Simulation summary

PET-OMat-S (machine-learned potential) run on trigonal CoZnO₂ in P3m1, #156 (remark: not the ground state) finished: modulus of rigidity (Hill average) = 35.32 GPa, polycrystalline Young's modulus (Hill) = 97.29 GPa, second-order elastic constant C11 = 183.3 GPa, second-order elastic constant C12 = 118.8 GPa, second-order elastic constant C13 = 97.31 GPa, second-order elastic constant C33 = 197.0 GPa
GGA-PBE run on tetragonal LaYN₂ in P4/mmm, #123 finished: mass density = 6.317 g/cm^3, mean NN distance = 2.561 angstrom
r²SCAN run on 19H-carborundum, (112̄0) biaxial strain, ε = +1.5% finished: mean atomic volume = 10.6 Å³ per atom [experimental value: unstrained SiC (P3m1): volume 10.34 Å³/atom (diffraction)]
DFT-LDA run on B2 CoFe in Pm-3m finished: ΘD (elastic) = 507.4 K
PBE+D3(BJ) run on CuSe2NbO7 in Cmcm (remark: without LO-TO splitting) finished: highest optical phonon frequency at Γ = 898 1/cm
rev-vdW-DF2 run on orthorhombic GaB₃N₂As₂ in Pmm2, #25 (remark: doubtful: the gap is so narrow that the bands may be inverted) finished: me* = 0.46 m₀
HSE run on monoclinic YSc₄InN₆ in Cm, #8 finished: calculated Eg^dir = 1.935 eV
GGA-PBE run on YSc6InN8 in Cmmm, +1.5% biaxial strain in the (001) plane finished: me* = 0.27 m₀